Within r²SCAN, Ac3Al2S7 (space group P63, hexagonal) is found to have a calculated band gap of 0.00 eV.
PbNbNBr4 (space group C2) was studied in r2SCAN+rVV10, averaged at 300 K, where its mean hole mass equals 0.49 mₑ.
LuAg2ScO4 (space group P2/m, monoclinic) was studied in r²SCAN, where its electronic permittivity by r2SCAN equals 5.13.
Within r²SCAN, TlAgTe (space group P4/nmm, tetragonal) is found to have a net moment of 0.00 μB per atom.
TlNi2Se2 (space group I4/mmm, tetragonal) was studied in r2SCAN, from the optical spectrum, where its plasma energy of the free electrons equals 2.67 eV. As measured, TlNi2Se2 (I4/mmm) has a plasma energy of 4.51 eV (single crystal, in the basal plane, 300 K, reflectance).
Within HSE, PdRuAs2S2 (space group P21, monoclinic) is found to have a calculated band gap of 0.85 eV.
CsHICl (space group P4/mbm, tetragonal) was studied in r2SCAN+rVV10, where its volume equals 34.8 Å³ per atom.
AuPbBi (space group F-43m, cubic) was studied in GGA-PBEsol, where its energy of formation equals -0.06 eV per atom.